DFT results

Ti2WMoS2Se6 (Pmm2), +1% biaxial strain in the (010) plane
functional: HSE06+D3(BJ)
average volume per atom: 19.3 Å3/atom

In5P3As2 (Cm), at 2 GPa
functional: MACE-MPA-0 (machine-learned potential)
average volume per atom: 26.9 Å3/atom

Mg$_{3}$Se$_{2}$Te (I$\bar{4}$m2)
functional: SCAN
average volume per atom: 28.5 Å3/atom

BaCaF2 (C2/m)
functional: PBEsol
average volume per atom: 25.5 Å3/atom

Zr2AuP (Amm2)
functional: PBEsol
average volume per atom: 18.4 Å3/atom

sphalerite (SZn), -2% uniaxial strain along [001]
functional: r2SCAN
average volume per atom: 19.5 Å3/atom
observed: unstrained SZn (F-43m): volume 19.09 Å³/atom (diffraction)

CdHgO$_{7}$Zn$_{5}$ (R3m)
functional: CAM-B3LYP
average volume per atom: 13.1 Å3/atom

GeSi$_{4}$Sn (I$\bar{4}$m2), -2.25% biaxial strain in the (001) plane
functional: r2SCAN
average volume per atom: 22.0 Å3/atom

Rh$_{2}$TaZn (P4/mmm)
functional: r2SCAN+SOC
average volume per atom: 14.6 Å3/atom

L12 Fe3Pt (Pm-3m)
functional: HSE06
remark: doubtful: the run may have ended in a false, metastable or unconverged electronic or spin state
average volume per atom: 13.5 Å3/atom
observed: volume 14.49 Å³/atom (diffraction)

HTaTe$_{2}$ (R3m)
functional: SCAN+rVV10
average volume per atom: 20.5 Å3/atom

AuKNa$_{2}$O$_{2}$ (Pnnm)
functional: r2SCAN50+SOC
average volume per atom: 17.3 Å3/atom
observed: volume 18.71 Å³/atom (diffraction)

Mo$_{2}$Nb$_{2}$RhTa (I4mm), at 8 GPa
functional: N12
average volume per atom: 15.7 Å3/atom

Cd$_{3}$Se$_{2}$Te (P3m1), -1.5% biaxial strain in the (0001) plane
functional: bond-order (force field)
average volume per atom: 29.0 Å3/atom

WTi5C3N3 (P4mm)
functional: r2SCAN+SOC
average volume per atom: 9.9 Å3/atom

I$_{2}$LiO$_{6}$Rb (Pm)
functional: MS0
average volume per atom: 20.0 Å3/atom

AsPSeTeZr$_{2}$ (Cm)
functional: MACE-MPA-0 (machine-learned potential)
average volume per atom: 21.4 Å3/atom

Ba$_{2}$BrN$_{2}$ (C2/c), -2.4% uniaxial strain along [100]
functional: PET-MAD-S 1.6 (machine-learned potential)
average volume per atom: 25.1 Å3/atom

GeO$_{4}$Sn (I$\bar{4}$m2), -2.4% biaxial strain in the (001) plane
functional: r2SCAN
average volume per atom: 11.8 Å3/atom

Nb$_{2}$P$_{4}$TiW (Pmm2)
functional: PBEsol
average volume per atom: 15.0 Å3/atom

HgMgS$_{2}$ (P$\bar{4}$m2), -3% uniaxial strain along [100]
functional: revM06
average volume per atom: 24.0 Å3/atom

CaRaSe$_{2}$ (R$\bar{3}$m)
functional: r2SCAN
average volume per atom: 32.7 Å3/atom

TiPt2Ag (I4/mmm)
functional: HSEsol
average volume per atom: 15.0 Å3/atom

TaNbGeSi3 (P4mm)
functional: HSEsol
average volume per atom: 14.6 Å3/atom